Calculated properties

Crystal & Space group & Case & expt. & Method & Remark & Volume [Å³ per atom] \\
\hline
tetragonal Ba$_2$TiTaO$_6$ & P4/mmm, no. 123 & - & - & PET-OMAD-S (machine-learned potential) & - & 13.1 \\
monoclinic Y$_2$ScPt$_6$Pd$_3$ & C2/m, no. 12 & - & - & DFT-r2SCAN & - & 16.7 \\
CaCO3 & C2/m & - & CaCO3 (R-3c): volume 12.27 Å³/atom (diffraction) & HISS+SOC & - & 11.8 \\
hexagonal LaAgCuIn$_3$ & P$\bar{6}$m2, no. 187 & - & - & PET-MAD-S 1.6 (machine-learned potential) & - & 22.3 \\
CdIn4P4S & R3m & - & - & DFT (LDA) & - & 24.7 \\
stishovite (silica) & - & - & volume 7.75 Å³/atom (diffraction) & DFT (LDA) & - & 7.8 \\
tetragonal Sc$_2$TiInO & P4/mmm, no. 123 & - & - & TM & - & 16.5 \\
tetragonal Ag$_2$MnPbTe$_4$ & I$\bar{4}$2m, no. 121 & - & - & DFT-r2SCAN & - & 33.7 \\
NbSn2S2Se4 & P3m1 & - & - & r2SCAN+rVV10 & - & 23.9 \\
monoclinic PbCu$_2$SiSe$_2$Te$_2$ & C2, no. 5 & - & - & DFT-HSE06 & - & 26.5 \\
monoclinic MnCo$_2$Ni$_2$ & C2/m, no. 12 & - & - & DFT-r2SCAN & doubtful & 11.3 \\
orthorhombic BiMoN$_3$ & Cmcm, no. 63 & - & - & DFT-PBEsol & - & 14.2 \\
orthorhombic CsPSSe$_2$ & Immm, no. 71 & +1.6% [100] uniaxial strain & - & r2SCAN+SOC & - & 34.5 \\
Ti7Ge & Pm-3 & - & - & PET-OMat-S (machine-learned potential) & - & 16.8 \\
rhombohedral ordered Hg$_{0.75}$Zn$_{0.25}$Se & R3m, no. 160 & - & - & SG4 & - & 27.3 \\
tetragonal MgPtPd$_2$ & P4/mmm, no. 123 & -2% (001) biaxial strain & - & HSE12s & - & 15.0 \\
cubic MgYCo$_4$ & F$\bar{4}$3m, no. 216 & - & - & rVV10 & - & 14.5 \\
Tl2ZrF6 & P-3m1 & at 2.5 GPa & - & DFT-r2SCAN & - & 16.2 \\
tetragonal AgPd & P4/nmm, no. 129 & superlattice period 2 + 2 & - & CHGNet 0.3.0 (machine-learned potential) & - & 16.6 \\
monoclinic Sc$_6$Sn$_2$SiTe$_3$ & C2/m, no. 12 & under an applied pressure of 1 GPa & - & DFT-HSE06 & - & 24.4 \\
orthorhombic Sc$_3$SiTe$_2$ & Immm, no. 71 & - & - & N12 & - & 22.3 \\
Cd2TlPN4 & Pmn21 & - & - & DFT-HSE06 & - & 13.7 \\
orthorhombic TaVAsP & Imm2, no. 44 & - & - & DFT (LDA) & - & 14.7 \\
BaSrPtGa & R3m & at 2 GPa & - & DFT-HSE06 & - & 33.5 \\
tetragonal YPd$_3$Ga$_4$ & P4/mmm, no. 123 & - & - & DFT-PBEsol & - & 17.8 \\
trigonal HfMoS$_3$Te & P3m1, no. 156 & under an applied pressure of 3 GPa & - & rVV10 & - & 20.7 \\
trigonal Ti$_3$Se$_2$Te$_4$ & P$\bar{3}$m1, no. 164 & - & - & HSE06+D3(BJ) & - & 22.9 \\
monoclinic Sr$_4$Sb$_3$AsH$_4$ & Cm, no. 8 & - & - & DFT-r2SCAN & - & 25.5 \\
rhombohedral ordered Sn$_{0.5}$Ge$_{0.5}$Se$_{0.5}$Te$_{0.5}$ & R3m, no. 160 & - & - & DFT-PBEsol & - & 26.4 \\
L12 TiPd$_3$ & - & -1.5% (111) biaxial strain & unstrained TiPd3 (Pm-3m): volume 13.94 Å³/atom (diffraction) & HISS & - & 14.3 \\
SrLa2 & I4/mmm & - & - & PET-OMat-S (machine-learned potential) & - & 42.0 \\
trigonal CaMn$_2$P$_2$ & P$\bar{3}$m1, no. 164 & +0.75% [0001] uniaxial strain & - & TPSS & doubtful & 16.9 \\